DFT results

Crystal	Symmetry	System	lab value	Theory	Remark	Result
NiRuSi₂	#123	at 3 GPa	-	PBEsol	-	lattice parameter along the a axis 2.896 angstrom; c 5.490 angstrom; density ρ 7.789 g/cm³; mean nearest-neighbour (NN) spacing 2.443 angstrom; shortest center-to-vertex distance in the Si coordination polyhedron 2.420 angstrom; maximum distance from Si to its first-shell neighbors 2.911 angstrom
CoTiZrSi₂	#119	-	-	PBE	-	lattice parameter along the a axis 3.802 angstrom; c 10.69 angstrom; density ρ 5.465 g/cm³; mean nearest-neighbour (NN) spacing 2.484 angstrom
Bi-IV	-	-0.5% biaxial strain in the (100) plane	Bi (Cmce): a = 4.53, c = 4.87 Å (film, 1 layer, 295 K, STM, on the paper's own axes); unstrained Bi (R-3m): density = 9.747 g/cm³ (at STP)	PBEsol	-	lattice parameter along the a axis 11.41 angstrom; lattice constant b 6.630 angstrom; c 6.500 angstrom; density ρ 11.29 g/cm³; mean nearest-neighbour (NN) spacing 3.290 angstrom; shortest center-to-vertex distance in the Bi coordination polyhedron 3.245 angstrom
Pd₂BaGe₂	#139	at 8 GPa	-	r2SCAN	-	lattice parameter along the a axis 4.384 angstrom; density ρ 8.306 g/cm³; mean nearest-neighbour (NN) spacing 2.677 angstrom; Ba-site bond length averaged over the 16 nearest neighbours 3.387 angstrom
Fe₉NdSi₄	#140	-	-	PBE	-	lattice parameter along the a axis 7.819 angstrom; c 11.51 angstrom
NbKSe₂	#194	-1% biaxial strain in the (0001) plane	unstrained NbKSe2 (P63/mmc): a = 3.48, c = 17.04 Å (diffraction)	PBE	-	lattice parameter along the a axis 3.589 angstrom; c 16.43 angstrom; density ρ 5.254 g/cm³; mean nearest-neighbour (NN) spacing 2.786 angstrom; shortest center-to-vertex distance in the Se coordination polyhedron 2.640 angstrom; maximum distance from Se to its first-shell neighbors 2.640 angstrom
Ni₂CrMo	#123	-	-	PBE	doubtful	lattice parameter along the a axis 2.551 angstrom; c 7.507 angstrom; density ρ 9.020 g/cm³; mean nearest-neighbour (NN) spacing 2.519 angstrom; shortest center-to-vertex distance in the Mo coordination polyhedron 2.551 angstrom; maximum distance from Mo to its first-shell neighbors 2.701 angstrom
K3Re2OBr10	I4/mmm	-2% uniaxial strain along [001]	-	PBEsol	-	lattice parameter along the a axis 7.444 angstrom; c 17.33 angstrom; density ρ 4.514 g/cm³; mean nearest-neighbour (NN) spacing 2.564 angstrom; shortest center-to-vertex distance in the O coordination polyhedron 1.833 angstrom; maximum distance from O to its first-shell neighbors 1.833 angstrom
niccolite (NiAs)	-	at 15 GPa	NiAs (NiAs type, P63/mmc) at ambient pressure: a = 3.6, c = 5.01 Å; NiAs (niccolite, P63/mmc) at ambient pressure: density = 7.5 g/cm³	PBEsol	-	lattice parameter along the a axis 3.504 angstrom; c 4.817 angstrom; density ρ 8.662 g/cm³; mean nearest-neighbour (NN) spacing 2.355 angstrom; shortest center-to-vertex distance in the As coordination polyhedron 2.355 angstrom; maximum distance from As to its first-shell neighbors 2.355 angstrom
Al₂YLaO₆	#155	-	-	PBEsol	-	lattice parameter along the a axis 5.321 angstrom; c 12.88 angstrom; density ρ 5.960 g/cm³; mean nearest-neighbour (NN) spacing 1.987 angstrom; shortest center-to-vertex distance in the La coordination polyhedron 2.391 angstrom; maximum distance from La to its first-shell neighbors 2.391 angstrom
ordered In₀.₇₅Ga₀.₂₅N	#12	-0.8% biaxial strain in the (001) plane	-	PBEsol	-	lattice parameter along the a axis 10.10 angstrom; lattice constant b 4.546 angstrom; c 9.120 angstrom; density ρ 8.335 g/cm³; mean nearest-neighbour (NN) spacing 2.195 angstrom; shortest center-to-vertex distance in the Ga coordination polyhedron 2.128 angstrom
BiAlN2	R-3m	at 12 GPa	-	PBEsol	-	lattice parameter along the a axis 3.131 angstrom; c 16.35 angstrom; density ρ 9.470 g/cm³; mean nearest-neighbour (NN) spacing 2.178 angstrom; Bi-site bond length averaged over the 6 nearest neighbours 2.487 angstrom
GeSiCSn	Pmm2	-	-	PBEsol	-	lattice parameter along the a axis 3.146 angstrom; lattice constant b 4.040 angstrom; c 5.643 angstrom; density ρ 5.358 g/cm³; mean nearest-neighbour (NN) spacing 2.105 angstrom
wurtzite AlSb	P63mc	+0.5% biaxial strain in the (11-20) plane	unstrained AlSb (F-43m): density = 4218 kg/m³ (298 K)	PBE	-	lattice parameter along the a axis 4.408 angstrom; c 7.268 angstrom; density ρ 4.056 g/cm³; mean nearest-neighbour (NN) spacing 2.699 angstrom; shortest center-to-vertex distance in the Al coordination polyhedron 2.699 angstrom; maximum distance from Al to its first-shell neighbors 2.716 angstrom
HfW₃S₈	#187	-	-	PBE+D3(BJ)	-	lattice parameter along the a axis 3.234 angstrom; c 24.18 angstrom; density ρ 7.476 g/cm³; mean nearest-neighbour (NN) spacing 2.439 angstrom; shortest center-to-vertex distance in the Hf coordination polyhedron 2.486 angstrom; maximum distance from Hf to its first-shell neighbors 2.486 angstrom
W₃HfS₄O₄	#65	-0.75% biaxial strain in the (001) plane	-	PBE	-	lattice parameter along the a axis 6.934 angstrom; lattice constant b 8.502 angstrom; c 6.148 angstrom; density ρ 8.451 g/cm³; mean nearest-neighbour (NN) spacing 2.159 angstrom; shortest center-to-vertex distance in the S coordination polyhedron 2.374 angstrom